DFT results

With LDA, we obtain for orthorhombic AuZn (Pmma) a density of states within about 0.4 eV of the Fermi energy of 0.236 states/eV per atom.
Calculations on trigonal TlPbGaH6 (P3m1) with HSE06 yield a volume per atom of 14.7 A^3/atom.
Calculations on tetragonal In2GaP2Sb (I-4m2) (external pressure of 1 GPa) with HSEsol yield a calculated minimum direct band gap of 0.767 eV.
Calculations on rhombohedral CaGeTe2 (R-3m) (external pressure of 2 GPa) with r²SCAN (remark: without LO-TO splitting) yield a highest Γ-point phonon frequency of 206 cm⁻¹.
With WC, we obtain for trigonal NiPt3Cu8 (P-3m1) a density of states within about 0.4 eV of the Fermi energy of 0.449 states/eV per atom.
With PET-MAD-S 1.6 (machine-learned potential), we obtain for trigonal YSc5N6 (P-3m1) a Voigt–Reuss–Hill shear modulus of 156.5 GPa, an aggregate Young's modulus Y (VRH) of 366.0 GPa, a single-crystal elastic constant C11 of 388.8 GPa, a single-crystal elastic constant C12 of 82.54 GPa, a single-crystal elastic constant C13 of 77.53 GPa and a single-crystal elastic constant C33 of 406.3 GPa.
Calculations on tetragonal RuPt2Li (P4/mmm) (at the lattice parameters of RuPt2Au) with PBEsol yield a density of states within about 0.2 eV of the Fermi energy of 0.882 states/eV per atom, a mean carrier speed at the Fermi energy of 4.067 10⁵ m/s, a direction-averaged Drude plasma frequency of 5.974 eV, a basal-plane Drude plasma energy ħω_p of 6.949 eV, a free-carrier plasma energy in the c direction of 3.236 eV and a (ρλ)_avg over directions of 7.375 10⁻¹⁶ Ω m².
With PET-MAD-S 1.6 (machine-learned potential), we obtain for cubic Fr2AgGaF6 (Fm-3m) a formation energy from the elements of -2.68 eV per atom.
Calculations on Rb2KTeH (P4/mmm) (+3% uniaxial strain along [100]) with SG4 yield a lowest ω_opt(Γ) (< 0 if imaginary) of 31.44 cm⁻¹, a mean electronic dielectric constant ε∞ of 4.030 and a n∞ (orientational average) of 2.008.
With r²SCAN+rVV10, we obtain for tetragonal CaNbO3 (I4/mcm) a calculated E_gap of 0.00 eV.
With HSE06, we obtain for orthorhombic YInO3 (under biaxial strain of +3% in the (001) plane) a distance from In to its farthest first-shell neighbor of 2.270 Å and a strain component in the direction normal to (001) of -2.672 %.
With r²SCAN, we obtain for orthorhombic CoBiSe (Pmn21) (at the lattice parameters of CoBiTe) a density of states within about 0.2 eV of the Fermi energy of 0.348 states/eV per atom.
Experiment gives Al0.5In0.5N (alloy, wurtzite, P63mc) an optical gap of 2.56 eV (film, sputtered on sapphire, degenerate n-type 10^20-10^21 cm-3, Burstein-Moss shifted). With LDA, we obtain for InAlN2 (Pmn21) a calculated minimum direct band gap of 1.198 eV.
With PBEsol, we obtain for MAX-phase Ta2GaC (ε_biax = +2.4% in the (0001) plane, all other strains zero) a lowest ω_opt(Γ) (< 0 if imaginary) of 58.95 cm⁻¹.
Calculations on hexagonal TiN (P-6m2) with HSE06 yield a lowest ω_opt(Γ) (< 0 if imaginary) of 474.6 cm⁻¹.
Calculations on orthorhombic BaPdPt2O6 (Cmmm) with PBEsol (remark: without LO-TO splitting) yield a highest Γ-point phonon frequency of 663 cm⁻¹.
Measurements on TiFe (Pm-3m) find a volume of 13.18 Å³/atom (diffraction). With MACE-MPA-0 (machine-learned potential), we obtain for orthorhombic TiFe (Cmmm) a volume per atom of 13.3 A^3/atom.
Calculations on trigonal Sc3TiBi2P2 (P3m1) with SevenNet-l3i5 (machine-learned potential) yield a lowest ω_opt(Γ) (< 0 if imaginary) of 48.12 cm⁻¹.
Calculations on tetragonal ordered Mg0.5Cd0.5Pt (I4/mmm) with optB88-vdW yield a volume per atom of 16.7 A^3/atom.
With PBEsol, we obtain for rhombohedral CsClF6 (R-3) (remark: without LO-TO splitting) a highest Γ-point phonon frequency of 588 cm⁻¹.
With r²SCAN, we obtain for cubic Hf4PdPt3Ge4 (P-43m) a CBM effective mass of 0.83 m₀.
Calculations on MgZn2O3 (I4/mmm) (-1.6% biaxial strain in the (001) plane) with PBEsol yield a lowest ω_opt(Γ) (< 0 if imaginary) of 126.2 cm⁻¹, a mean κ_lat (T = 300 K) of 13.35 W/mK, an in-plane (⊥ c) lattice thermal conductivity at 300 K of 15.02 W/mK and a κl,avg (300 K, no isotope scattering) of 13.62 W/mK.
Calculations on GaAl3SbAs3 (R3m) with HSE06 yield a volume per atom of 24.4 A^3/atom.
Calculations on Cd5Sn3Se8 (R-3m) (+1.5% biaxial strain in the (0001) plane) with PET-OMat-S (machine-learned potential) (remark: without LO-TO splitting) yield a highest Γ-point phonon frequency of 138 cm⁻¹.